Simulation summary

| formula | symmetry | system | method | remark | result | measured |
|---|---|---|---|---|---|---|
| B4 MgO | - | under uniaxial strain of -0.8% in the [1$\bar{1}$00] direction | GGA-PBEsol | - | lattice parameter along the a axis 3.282 Å; unit cell dimension c 5.045 Å; ρ 2.831 g/cm3; mean nearest-neighbor separation 1.972 Å; min. O–1NN distance 1.972 Å; maximum first-shell O–neighbour separation r$_{max}$ 1.991 Å | unstrained MgO (Fm-3m): density = 3.5 g/cm³ (pore-free) |
| BiAlO$_3$ | No. 140 | - | r²SCAN | - | formation energy from the elements -2.2 eV/atom | - |
| ZrMoC$_2$ | No. 123 | - | GGA-PBEsol | - | near-Fermi-level density of states (DOS, window half-width ≈ 0.2 eV) 0.416 states/eV per atom; Fermi velocity averaged over the Fermi surface 6.371 10⁵ m/s; Hill-averaged shear modulus G$_H$ 189.0 GPa; aggregate Young's modulus Y (VRH) 465.6 GPa; elastic constant C$_{11}$ 508.1 GPa; elastic constant C$_{12}$ 234.8 GPa | - |
| NiIn$_2$S$_4$ thiospinel | - | - | GGA-PBE | doubtful | cell volume per atom 21 A^3/atom | - |
| WMo$_2$S$_6$ | No. 156 | under uniaxial strain of -2% in the [11$\bar{2}$0] direction | PBE+D3(BJ) | - | calculated minimum direct band gap 1.665 eV | - |
| NaCuSc$_2$Te$_4$ | No. 123 | - | r²SCAN | - | minimum optical phonon frequency ω$_{min}$ at the Γ point (imaginary modes negative) -63.06 cm⁻¹ | - |
| K$_4$BeP$_2$ | No. 166 | - | PET-OMat-S (machine-learned potential) | - | cell volume per atom 33 A^3/atom | volume = 32.36 Å³/atom (diffraction) |
| Ni$_2$AuSn | No. 225 | - | GGA-PBEsol | without LO-TO splitting | highest Γ-point phonon frequency 200 cm⁻¹ | - |
| Pb$_2$TiTaO$_6$ | No. 123 | - | GGA-PBEsol | doubtful | highest spin moment of any atom 0.340 Bohr magnetons | - |
| Al6Se5S | - | sheet | HSEsol | - | E$_{vac}$ − E$_{VBM}$ 6.5 eV | - |
| KYCuO$_3$ | No. 44 | - | SevenNet-0 (machine-learned potential) | - | cell volume per atom 14 A^3/atom | - |
| ordered Hf$_{0.5}$Zr$_{0.5}$O$_2$ | No. 115 | lattice fixed to that of HfGeO$_4$ | HSEsol | - | calculated minimum direct band gap 6.077 eV | - |
| Mg$_2$GeSiN$_4$ | No. 4 | under biaxial strain of +1% in the (010) plane, other dimensions fixed | PBE0@PBE | - | calculated minimum direct band gap 5.439 eV | - |
| SrCaTi2O6 | Cmmm | -2% biaxial strain in the (001) plane | GGA-PBE | - | total energy per atom referenced to zero strain 9.400 meV per atom; mean in-plane stress σ$_∥$ (positive = tensile) -6.204 GPa | - |
| Pt$_2$Te$_3$ | No. 166 | under uniaxial strain of +3.6% in the [0001] direction | PBE+D3(BJ) | - | lattice parameter along the a axis 3.990 Å; unit cell dimension c 51.76 Å; ρ 10.79 g/cm3; mean nearest-neighbor separation 2.662 Å; min. Pt–1NN distance 2.617 Å; maximum first-shell Pt–neighbour separation r$_{max}$ 2.736 Å | unstrained Pt2Te3 (R-3m): a = 4.003, c = 50.89 Å (diffraction) |
| AlB$_5$P$_6$ | No. 38 | - | GFN1-xTB (tight binding) | - | cell volume per atom 18 A^3/atom | - |